DFT results

formula; space group; system; method; volume per atom [Å^3/atom]; expt.
LaAu3SiAl; P2/m, monoclinic; -; PBE; 20; -
Cu2Cd2N; P4/mmm; at 6 GPa; AM05; 14; -
tetragonal Ru2Si3; P-4c2, tetragonal; biaxially strained by -0.75% in the (001) plane; PBEsol; 14; unstrained Ru2Si3 (P-4c2): volume 13.47 Å³/atom (diffraction)
Nb2TiVS8; C2/m, monoclinic; -; PBEsol; 18; -
AlGaAs2; P-3m1, trigonal; -; rVV10; 25; -
Sr2BiNbO6; P4/mmm, tetragonal; at a pressure of 5 GPa; PET-OMAD-S (machine-learned potential); 14; -
CsBa2AsCl2; P-6m2; -; vdW-DF-C09; 36; -
AuCu3-type ScIn3; Pm-3m; -1.5% biaxial strain in the (111) plane; r2SCAN; 22; unstrained ScIn3 (Pm-3m): volume 22.18 Å³/atom (diffraction)
ReWS2Se2; P3m1; at 4.5 GPa; PBE+D3(BJ); 17; -
L12 NbRu3; Pm-3m, cubic; at a pressure of 10 GPa; MACE-MPA-0 (machine-learned potential); 15; -
TiNbMo2; Imm2; -1.6% uniaxial strain along [100]; PBE; 16; -
Hf2ZrNbO8; Pmm2; +1.5% uniaxial strain along [100]; PBE; 11; -
HfZrS4; P-3m1, trigonal; at a pressure of 1 GPa; PBE+D3(BJ); 21; -
ZnCd2Hg3S3Te3; Cm; +0.5% biaxial strain in the (001) plane; LDA; 28; -
B2 MgAu; Pm-3m, cubic; at a pressure of 15 GPa; PW91; 16; MgAu (Pm-3m) at ambient pressure: volume 17.31 Å³/atom (diffraction)
Co3Ni4Sn4; P3m1, trigonal; -; PBEsol; 14; -
FePtNi2; R-3m; -; PBE; 13; -
GeNb2O6; R3; -; PBEsol; 13; -
CuSbBr4; P2/m; at 2 GPa; PBE; 28; -
MgZrRuIn; P4mm, tetragonal; -; PET-MAD-S 1.6 (machine-learned potential); 19; -
In4Ga4SSe7; Pm, monoclinic; +2.4% axial strain in the [010] direction; r²SCAN+D3(BJ); 27; -
Cs4P2S5; Cm, monoclinic; -; PBEsol; 36; -
SbGaP2; P3m1; -; PW91; 27; -
HfZrGe2Se8; P2, monoclinic; -; PBE; 30; -
Ba3SnTi2O9; P4/mmm, tetragonal; -; PBE; 14; -
LiPtF6; R-3, rhombohedral; biaxially strained by +0.75% in the (0001) plane; PET-OMat-S (machine-learned potential); 13; -
SnPbSTe; R3m, rhombohedral; -; MACE-MPA-0 (machine-learned potential); 34; -
Ca2SrSnF8; P4mm, tetragonal; -; PET-MAD-S 1.6+D3(BJ) (machine-learned potential); 15; -
C14 HfAl2; -; -; PET-MAD-S 1.6 (machine-learned potential); 17; -
CdHgSTe; Pmm2, orthorhombic; biaxially strained by -0.5% in the (001) plane; PBE; 31; -
wurtzite ZnO; P63mc; +0.5% uniaxial strain along [11-20]; PBE; 12; unstrained ZnO (P63mc): volume 11.90 Å³/atom (298 K, diffraction)
GeCN2O; P21, monoclinic; -; PBEsol; 10; -